PBEsol run on Ag₅Pd₂La₄ in P2/m finished: volume = 23.9 Å³/atom
PET-MAD-S 1.6 (machine-learned potential) run on Ag₃Au₂Pd₂ in C2/m finished: volume = 16.7 Å³/atom
MACE-MPA-0 (machine-learned potential) run on RuBaO₃ in P6₃mc finished: volume = 15.4 Å³/atom [experiment: RuBaO3 (R-3m): volume 13.78 Å³/atom (diffraction)]
PBEsol run on PtCo in R3m finished: volume = 13.1 Å³/atom [experiment: PtCo (P4/mmm): volume 13.34 Å³/atom (diffraction)]
PET-OMAD-S (machine-learned potential) run on Ru₃MoGe₄ in R3 finished: volume = 14.3 Å³/atom
rVV10 run on SnIrS₄ in C2/m finished: volume = 21.2 Å³/atom
r2SCAN run on Pb₄STe₃ in P4/mmm finished: volume = 33.0 Å³/atom
SOGGA run on SnPd₆La₂Ge in C2/m (remark: doubtful: it relaxed to a cell whose proportions differ from the given one's by over 8%) finished: volume = 19.1 Å³/atom